Q: What does PBEsol+D3(BJ) give for BiSbSe3 (Cm) (remark: doubtful: the gap is so narrow that the bands may be crossed or inverted)?
A: The calculated minimum direct band gap is 0.095 eV.

Task: estimate the LDA result for SSeSn (P-3m1).
Answer: calculated minimum direct band gap 0.759 eV

Q: What does HSE06 give for TaBiV2O10 (Pm)?
A: The calculated minimum direct band gap is 1.850 eV.

Task: estimate the r²SCAN result for In4N5Y (I4/mmm) (at the lattice parameters of YSc4N5).
Answer: calculated minimum direct band gap 1.103 eV

Task: estimate the SCAN result for ordered W0.5Mo0.5O3 (P4/mmm) (under an applied pressure of 5 GPa).
Answer: calculated minimum direct band gap 0.556 eV

Task: estimate the HSE06 result for Hf3S6Se2Zr (Pm) (+4.5% biaxial (001) strain at constant perpendicular cell length).
Answer: calculated minimum direct band gap 1.698 eV

Task: estimate the HSE06@PBE result for La4O12Si2Zr (R-3) (-2.4% biaxial (0001) strain at constant perpendicular cell length).
Answer: calculated minimum direct band gap 6.162 eV

Q: What does PBE0 give for BaO6SnSrZr (F-43m)?
A: The calculated minimum direct band gap is 6.441 eV.

Q: What does PBE give for Mg2PbTe4Zn (R3m)?
A: The calculated minimum direct band gap is 1.381 eV.

Task: estimate the GW (G0W0@PBE) result for rutile GeO2 (P42/mnm) (+3.38% shear strain between [110] and [001]).
Answer: calculated minimum direct band gap 3.632 eV
Experiment gives unstrained GeO2 (rutile, P42/mnm) a band gap of 4.68 eV.

Q: What does GW (G0W0@PBE) give for ordered Ga0.75Al0.25P (Cm) (+3% (001) biaxial strain)?
A: The calculated minimum direct band gap is 1.837 eV.

Task: estimate the PBE result for galena (lead sulphide) (Fm-3m).
Answer: calculated minimum direct band gap 0.474 eV
In experiments on PbS (Fm-3m), the smallest direct gap is 0.41 eV (rocksalt, 300 K).

Task: estimate the PBE+SOC result for ordered Sn0.5Si0.5O2 (F-43m) (under an applied pressure of 5 GPa).
Answer: calculated minimum direct band gap 3.242 eV

Task: estimate the revPBE result for an atomically thin sheet of ordered AlSe0.5S0.5.
Answer: calculated minimum direct band gap 2.218 eV

Q: What does HSEsol give for In2ScBN4 (Cm) (on the lattice of Ga2ScBN4)?
A: The calculated minimum direct band gap is 2.042 eV.

Task: estimate the HSE06@PBE result for Ge6SeTe5 (Cm) (+2% biaxial (001) strain at constant perpendicular cell length).
Answer: calculated minimum direct band gap 1.084 eV

Task: estimate the HSE06@PBE result for AlNaTe2 (I4/mcm) (-1% (001) biaxial strain).
Answer: calculated minimum direct band gap 1.907 eV

Task: estimate the LDA result for high quartz (silicon dioxide).
Answer: calculated minimum direct band gap 5.606 eV
Experimentally, SiO2 (P42/mnm) has an optical gap of 8.75 eV (single crystal, 290 K, optical absorption threshold).

Task: estimate the PBE0@PBE result for Sn3PO4F3 (R3).
Answer: calculated minimum direct band gap 5.669 eV
In experiments on it, the band gap is 4.31 eV (powder, 295 K, diffuse reflectance).

Task: estimate the HSE06@PBE result for an atomically thin sheet of ordered PbS0.5Se0.5 (uniaxially strained in-plane by -2%, normal to a shortest lattice vector).
Answer: calculated minimum direct band gap 1.780 eV

Q: What does PBE give for ScBiAl2O6 (R3) (-0.8% uniaxial strain along [1-100])?
A: The calculated minimum direct band gap is 3.089 eV.

Task: estimate the PBE0@PBE result for AlInLi2Se4 (I-4).
Answer: calculated minimum direct band gap 3.821 eV

Q: What does HSE03 give for ordered Ga0.5In0.5As (P3m1)?
A: The calculated minimum direct band gap is 0.282 eV.
As measured, Ga0.5In0.5As (alloy, F-43m) has a band gap of 0.72 eV (polycrystal, 300 K, direct, n = 5e16 to 2.5e18 cm-3, photoconductivity).

Task: estimate the HSE06@PBE result for wurtzite magnesium telluride (+3% biaxial (10-10) strain at constant perpendicular cell length).
Answer: calculated minimum direct band gap 2.777 eV
When unstrained MgTe (β, wurtzite, P63mc) is measured, the band gap is 3.49 eV (direct).